DFT results

| Formula | Space group | System | Theory | Remark | Result | experiment |
|---|---|---|---|---|---|---|
| CrNiP | P6̄2m, No. 189 | - | HSE06 | - | magnetic moment 1.0 μB per atom | CrNiP (Pnma): saturation moment per atom 0.272 μB (polycrystal, 4.2 K, SQUID magnetometry) |
| MgCu₃B | P6₃/mmc, No. 194 | - | PET-OMAD-S (machine-learned potential) | without LO-TO splitting | ω_max(Γ) 548 cm⁻¹ | - |
| CaPb2MoO6 | C2/m | - | HSE06 | - | ΔHf -1.8 eV/atom | - |
| Ba2AlTaO6 | P4/mmm | - | PBEsol | - | wavenumber of the lowest-lying optical phonon at the Brillouin zone centre (negative if imaginary) 103.6 cm⁻¹; ⟨ε∞⟩ 4.958; orientationally averaged refractive index in the long-wavelength limit 2.227 | - |
| CdAlPSe | R3m | - | HSE06 | - | calculated electronic band gap 2.3 eV | - |
| LaPdSn₂Si | I4mm, No. 107 | - | PET-MAD-S 1.6 (machine-learned potential) | without LO-TO splitting | ω_max(Γ) 340 cm⁻¹ | - |
| Na3LiZr2Se6 | C2/m | - | r2SCAN | - | calculated electronic band gap 1.7 eV | - |
| ordered Li₃Sb₀.₇₅As₀.₂₅ | Pm3̄m, No. 221 | - | r2SCAN | - | V/N 17 Å3/atom | - |
| ZnCrF₆ | R3̄, No. 148 | +1.2% uniaxial strain along [0001] | r2SCAN | - | magnetic moment 0.2 μB per atom | - |
| GaS | Pnnm, No. 58 | +2% uniaxial strain along [100], other dimensions held | SevenNet-l3i5 (machine-learned potential) | - | strain energy per atom 0.874 meV per atom; uniaxial stress (+ tensile, − compressive) 0.567 GPa | - |
| AuCu₄In | F4̄3m, No. 216 | - | HSEsol | - | density of states within about 0.2 eV of the Fermi energy 0.338 states/eV per atom | - |
| TaV₅Rh₂ | P4̄m2, No. 115 | - | r²SCAN+SOC | - | density of states within about 0.2 eV of the Fermi energy 0.705 states/eV per atom | - |